DFT results

PBE gives the (11-20) surface of ZnHgSTe (space group R3m) (8.6 Å film) an electron affinity of 4.43 eV.
PBEsol gives the (1 0 0) RuCuAg surface (space group I4mm) (6.6 Å film) a calculated band gap of 0.00 eV.
PET-OMAD-S (machine-learned potential) predicts that a neutral N vacancy (next to 1 In and 5 Sc) in Sc5InN6 (space group C2/m) (36-atom cell, from the pure elements) has a defect formation energy of 2.95 eV.
LDA predicts that a neutral S-on-Mo antisite (site 4 of 4) in ordered MoS₀.₂₅Se₀.₂₅Te₁.₅ (space group P3m1) (36-atom cell, from the pure elements) (remark: doubtful: it includes the strain energy of another functional's geometry) has a defect formation energy of 3.92 eV.
MACE-MPA-0 (machine-learned potential) predicts that ordered Ni₂Si₀.₅Ge₀.₅O₄ (space group F4̄3m) has a bulk modulus of 220 GPa.
LDA predicts that ordered GeS₀.₅Se₀.₅ (space group P2₁/m) has a hole mass (harmonic mean over directions) of 0.473 m_e.
PBE gives the (1 0 0) ordered Hf₀.₇₅Zr₀.₂₅N surface (space group Imm2) (7.9 Å film) a work function of 3.97 eV.
r2SCAN predicts that a substitutional Sb impurity at the Ge site (next to 2 Ge and 2 Si) in ordered Ge₀.₄Si₀.₆ (space group P1̄) (1 in 16) (remark: doubtful: the k-points may have missed a band edge, or a crossing of bands) has a calculated widest gap near the Fermi level of 0.746 eV.
PBE gives a substitutional Hf impurity at the Ta site in ordered LiTa₀.₅Nb₀.₅S₃ (space group Pmc2₁) (1 in 4) a lattice constant a of 3.468 Å, a lattice constant b of 15.46 Å, a lattice constant c of 7.821 Å, a mean distance from the doped site to its 6 nearest neighbours of 2.542 Å and a change in volume per atom of 0.113 %.
WC predicts that Ba₂HgBi₂ (space group Ibam) has a density of states within about 0.4 eV of the Fermi level of 0.262 states/eV per atom.
LDA gives ThSc₃ (space group Pm3̄m) (remark: doubtful) a density of states within about 0.4 eV of the Fermi level of 1.407 states/eV per atom and an energy of mixing from Th and Sc in the Fm-3m structure of -3.304 meV/atom.
PBEsol predicts that a sheet of Sc2SeTe2 (remark: doubtful) has an ionization energy of 5.32 eV.
MACE-MPA-0+D3(BJ) (machine-learned potential) gives ordered CdTe₀.₅S₀.₅ (space group P4̄m2) an energy of mixing from CdS and CdTe in the F-43m structure of 30.57 meV/atom.
PBE predicts that MnP-type chromium monophosphide has a lattice constant a of 5.331 Å, a lattice constant b of 3.063 Å, a lattice constant c of 5.942 Å, a density of 5.679 g/cm³, a mean distance to the nearest neighbour of 2.304 Å and a shortest distance between two atoms of 2.304 Å. Experimentally, CrP (Pnma) has a = 5.366, b = 3.13, c = 5.94 Å (diffraction, on the paper's own axes) and a density of 5.49 g/cm³ (X-ray).
PBE gives a neutral H interstitial in Co (space group I4/mmm) (under +2.4% of biaxial strain in the (001) plane, 27-atom cell) a largest shift of a host atom of 0.061 Å.
PBE gives the (110) surface of Sc3InN4 (space group P4/mmm) (9.1 Å film) a mean distance to the nearest neighbour of 2.207 Å, a distance between the film's outermost nuclei of 7.013 Å and a shortest distance between two atoms of 2.165 Å.
PBE gives ordered Hf₀.₂₅Zr₀.₇₅Si (space group Pm) a calculated band gap of 0.00 eV.
MACE-MPA-0+D3(BJ) (machine-learned potential) gives a sheet of MoSSe (space group Cm) (5 layers) a cleavage energy of 0.56 J/m2.
PBE+D4 gives a neutral Al vacancy (site 2 of 3) in Ga3Al3PSb5 (space group P3m1) (36-atom cell, from the pure elements) (remark: doubtful) a defect formation energy of 1.78 eV.
r2SCAN gives LuScGe₂O₇ (space group C2) a calculated band gap of 4.69 eV.
HSE06@PBE gives a sheet of CdI2-type hafnium diselenide (3 layers) an ionization energy of 5.97 eV.
PBEsol gives a sheet of ordered Ta₀.₅Nb₀.₅S₀.₂₅Se₁.₇₅ (space group Cm) (2 layers) (remark: doubtful) a work function of 4.88 eV.
SevenNet-l3i5 (machine-learned potential) predicts that a sheet of FeNbTe3 (space group P21/m) (1 layer) (remark: doubtful: it includes the strain energy of another functional's geometry) has an energy of formation of -0.31 eV/atom.
r2SCAN+rVV10 gives TaW₃Mo₂ (space group Cm) (remark: doubtful: it includes the strain energy of another functional's geometry) an energy of formation of -0.07 eV/atom.